We ran r2SCAN on Ga3Al5As8 in P3m1 ((11-20) biaxial strain, ε = -2.4%) and found that its lattice constant a is 3.946 Å, its lattice constant c is 25.71 Å, its density is 4.431 g/cm³, its mean distance to the nearest neighbour is 2.420 Å, its shortest distance from As to its first shell of neighbours is 2.418 Å and its longest distance from As to its first shell of neighbours is 2.444 Å. We ran LAK on karrooite (MgTi2O5) (remark: doubtful: it includes the strain energy of another functional's geometry) and found that its energy of formation is -3.35 eV per atom. In experiments on it, the formation enthalpy is -2509.3 kJ/mol (298 K, solution calorimetry). When B2NP in P-6m2 is calculated with r2SCAN (remark: doubtful: it includes the strain energy of another functional's geometry), the energy of formation is 0.08 eV per atom. We ran Stillinger-Weber (force field) on CdHgSTe in P3m1 (+0.5% uniaxial strain along [0001]) and found that its lowest optical phonon at the zone centre (negative if imaginary) is 55.72 cm⁻¹. We ran MACE-MPA-0 (machine-learned potential) on Ni4TiSi3 in R3 and found that its lowest optical phonon at the zone centre (negative if imaginary) is 83.25 cm⁻¹. When In2Al2N3P in Pmm2 ((001) biaxial strain, ε = +0.75%) is calculated with r2SCAN, the density of states within about 0.2 eV of the Fermi level is 0.058 states/eV per atom, the energy relative to the unstrained cell is 0.786 meV/atom and the mean in-plane stress, positive in tension is 1.097 GPa. We ran SevenNet-0+D3(BJ) (machine-learned potential) on moschelite (HgI) in I4/mmm and found that its energy of formation is -0.47 eV per atom. In experiments on HgI (I4/mmm), the formation enthalpy is -59.5 kJ/mol, or -0.308 eV/atom (tetragonal, 298 K). When Zr3Mn2Ga6 in Pmmn is calculated with PBE, the volume is 16.8 Å³ per atom. We ran PBE on TaVS5 in I4mm (at 1.5 GPa) and found that its volume is 31.0 Å³ per atom. We ran PBEsol on VTaO4 in Cmc21 (at 10 GPa) and found that its volume is 11.1 Å³ per atom. When NbWO4 in Cmmm (-2.4% biaxial strain in the (001) plane) is calculated with LDA, the density of states within about 0.2 eV of the Fermi level is 0.502 states/eV per atom. When body-centered cubic Au is calculated with PBE, the density of states at the Fermi level is 0.300 states/eV per atom, the mean Fermi velocity is 13.75 10⁵ m/s, the elastic constant C11 is 132.1 GPa, the elastic constant C12 is 141.6 GPa and the elastic constant C44 is 55.33 GPa. When Cu2CaSnSe4 in I-42m is calculated with MACE-MPA-0 (machine-learned potential), the bulk modulus is 47 GPa. When WNbS3Se in Pm is calculated with LDA (remark: doubtful), the density of states within about 0.4 eV of the Fermi level is 0.445 states/eV per atom. When CdSn5O6 in Cm is calculated with MACE-MPA-0+D3(BJ) (machine-learned potential), the lowest optical phonon at the zone centre (negative if imaginary) is 44.13 cm⁻¹. We ran r2SCAN on Pb3TiZr2O9 in Cmmm (at 3 GPa) (remark: doubtful) and found that its hole mass (harmonic mean over directions) is 0.512 m_e. We ran PBE+U on Na2MnFeF7 in Imma and found that its energy of formation is -2.90 eV per atom. We ran PBE on HoNiP in I41md and found that its lattice constant a is 3.866 Å and its lattice constant c is 40.31 Å. We ran r2SCAN on CeNiSi2 in Cmcm and found that its computed band gap is 0.00 eV. As measured, it has a band gap of 0 eV (a metal, no gap). We ran revTPSS on A15 Nb3Al in Pm-3n and found that its density of states within about 0.2 eV of the Fermi level is 1.552 states/eV per atom. When a freestanding sheet of GeS2 (under an in-plane biaxial strain of +1.6%) is calculated with PBEsol, the lowest optical phonon at the zone centre (negative if imaginary) is 121.6 cm⁻¹. When ZrSn3S8 in R-3m is calculated with HSE06@PBE, the computed smallest direct gap is 1.600 eV. When CdHg2Zn2S5 in Imm2 ((010) biaxial strain, ε = +1.5%) is calculated with PBE, the volume is 24.3 Å³ per atom. When YNi6Sn4Ge2 in P6/mmm is calculated with PBE, the net moment is 0.00 μB per atom. When Ni2Cu in I4/mmm is calculated with MACE-MPA-0 (machine-learned potential), the energy of formation is 0.02 eV per atom. When CuTi in Cmcm is calculated with PET-MAD-S 1.6 (machine-learned potential) (remark: doubtful: it relaxed to a cell whose proportions differ from the given one's by over 8%), the volume is 14.2 Å³ per atom. As measured, CuTi (P4/mmm) has a volume of 14.08 Å³/atom (diffraction). When CsMn2P2 in I4/mmm is calculated with PET-OMat-S (machine-learned potential), the energy of formation is -0.50 eV per atom. We ran PBE on Al6As2PSb3 in P31m and found that its volume is 26.2 Å³ per atom. When ZrTi4N5 in R-3m ((0001) biaxial strain, ε = +0.8%) is calculated with GFN1-xTB (tight binding), the volume is 9.4 Å³ per atom. We ran PBEsol on TaP in I41md and found that its bulk modulus is 220 GPa. In experiments on it, the bulk modulus is 225 GPa (synchrotron XRD in a diamond anvil cell). When MnN2O6 in Pa-3 (+2% strain applied along the [111] axis) is calculated with PBE, the net moment is 0.56 μB per atom. When SnSi2O6 in C2 (+1% uniaxial strain along [100]) is calculated with MACE-MPA-0+D3(BJ) (machine-learned potential), the volume is 14.2 Å³ per atom.